First-principles data

- chalcopyrite copper aluminium disulphide: r2SCAN+rVV10 volume 18.1 Å³ per atom; vs expt.: volume = 18.38 Å³/atom (diffraction)